DFT results

When rock-salt titanium(III) nitride is calculated with TPSS, the mean atomic volume is 9.6 Å3/atom. In experiments on TiN (Fm-3m), the volume is 9.51 Å³/atom (diffraction).

When trigonal lead tin sulfide Pb$_{2}$SnS$_{3}$ (P-3m1, no. 164) is calculated with SevenNet-0 (machine-learned potential), the mean atomic volume is 26.4 Å3/atom.

We ran PBEsol+D3(BJ) on rhombohedral ordered Mg$_{0.5}$Zn$_{0.5}$O (R3m, no. 160) (ε$_{biax}$ = -2.25% in the (10-10) plane) and found that its mean atomic volume is 11.4 Å3/atom.

When cubic Li$_{6}$AsPO$_{8}$ (P23, no. 195) is calculated with PBEsol, the mean atomic volume is 9.9 Å3/atom.